DFT results

| Compound | Symmetry | System | Method | Remark | Result | experimental value |
|---|---|---|---|---|---|---|
| K2PdC2 | P-3m1 | -0.75% biaxial strain in the (10-10) plane | r²SCAN | - | theoretical band gap 1.5 eV | K2PdC2 (P-3m1): optical gap = 2.55 eV (at the absorption edge's inflection point, at an unstated temperature, by diffuse reflectance, on a powder) |
| yttrium scandium gallium nitride (YScGa4N6) | Cm, no. 8 | (100) plane strained biaxially by -1.6% | LDA | - | hole mass (harmonic mean over directions) 1.997 m_e | - |
| HfGeO4 | Cmmm, no. 65 | - | PBE | - | mean electron mass 0.32 electron masses | - |
| PtPdGeSi | Cc, no. 9 | - | r²SCAN | - | density of states within about 0.4 eV of the Fermi level 0.242 states/eV per atom | - |
| ordered Sc0.5In0.5N | R-3m, no. 166 | - | PBEsol | without LO-TO splitting | top optical phonon 578 cm⁻¹ | - |
| strontium hafnium titanium oxide (Sr2HfTiO6) | P4/mmm, no. 123 | under 8 GPa pressure | PBEsol | doubtful | hole mass (harmonic mean over directions) 1.205 m_e | - |
| cadmium bismuth telluride (CdBi4Te7) | P-3m1, no. 164 | - | LDA | doubtful: the gap is so narrow that the bands may be inverted | mean electron mass 0.08 electron masses | - |
| barium strontium titanium oxide (Ba2SrTi3O9) | Pmm2, no. 25 | uniaxial strain ε = -2.4% along [001] | rigid-ion Morse (force field) | doubtful | volume 12 Å³ per atom | - |
| B1 NaF | - | uniaxial strain ε = +2% along [110] | LDA | - | energy relative to the unstrained cell 1.165 meV/atom; uniaxial stress, positive in tension 1.635 GPa | - |
| tantalum oxide (TaO2) | R3m, no. 160 | - | PBE+D3(BJ) | - | density 9.479 g/cm³; mean distance to the nearest neighbour 2.082 Å; lattice constant a 2.969 Å; lattice constant c 14.66 Å; mean distance from the O site to its 3 nearest neighbours 2.082 Å | TaO2 (phase not stated): density = 10 g/cm³ (tetragonal) |
| c-BN | - | +3% biaxial strain parallel to (111), zero out-of-plane strain | PBEsol | - | mean distance to the nearest neighbour 1.563 Å; shortest distance from N to its first shell of neighbours 1.563 Å; longest distance from N to its first shell of neighbours 1.603 Å | - |
| cobalt palladium boride (CoPd3B2) | Fmm2, no. 42 | - | TPSS | - | density of states within about 0.2 eV of the Fermi level 0.698 states/eV per atom; largest spin moment on one atom 0.005 μB | - |
| niobium tungsten sulfide (NbW3S8) | Pmm2, no. 25 | (010) plane strained biaxially by +1.2% | LDA | - | theoretical band gap 0.0 eV | - |
| TiSiC2 | P63mc | on the lattice of HfSiC2 | GW (G0W0 from PBE) | - | theoretical smallest direct gap 1.733 eV | - |
| tantalum zirconium nitride (TaZrN2) | P-6m2, no. 187 | lattice fixed to that of HfZrN2 | PBE | doubtful | mean Fermi velocity 4.328 10⁵ m/s | - |
| Hf2ZrGeS8 | P-42m, no. 111 | under 5 GPa pressure | PBE | - | mean electron mass 0.23 electron masses | - |
| Mo-Rh compound MoRh | R-3m, no. 166 | +2% biaxial strain parallel to (0001), zero out-of-plane strain | PBEsol | - | density of states within about 0.2 eV of the Fermi level 0.928 states/eV per atom; mean Fermi velocity 5.827 10⁵ m/s; energy relative to the unstrained cell 23.19 meV/atom; mean in-plane stress, positive in tension 12.42 GPa | - |
| ScGe2GaTe5 | P3m1, no. 156 | - | rVV10 | - | volume 30 Å³ per atom | - |
| MnP-type PtSi | - | uniaxial strain ε = +2% along [010] | PBEsol | - | volume 15 Å³ per atom | unstrained PtSi (Pnma): volume = 14.95 Å³/atom (diffraction) |
| ordered Al0.75Ga0.25H3 | R-3m, no. 166 | - | r²SCAN | - | shear modulus (Hill average) 33.98 GPa; Young's modulus (Hill average) 78.19 GPa; elastic constant C11 85.03 GPa; elastic constant C12 14.80 GPa; elastic constant C13 10.68 GPa | - |
| Ni-Be compound NiBe3 | Pm-3m, no. 221 | - | PBEsol | - | bulk modulus 160 GPa | - |
| SnGeSi4N8 | Pm, no. 6 | - | GFN1-xTB (tight binding) | - | longitudinal speed of sound in a polycrystal 7.383 km/s; transverse speed of sound in a polycrystal 4.016 km/s; elastic Debye temperature 584.9 K | - |
| L21 Ni2MnGa | - | - | PBE | - | density of states within about 0.2 eV of the Fermi level 0.689 states/eV per atom; mean Fermi velocity 4.286 10⁵ m/s; spin polarisation near the Fermi level -32.92 %; largest spin moment on one atom 3.400 μB | ordered moment = 3.05 μB (for Mn, 220 K, powder neutron diffraction) |
| ZnGeI4 | - | free-standing 2D crystal | PW91 | doubtful: it includes the strain energy of another functional's geometry | energy of formation -0.5 eV per atom | - |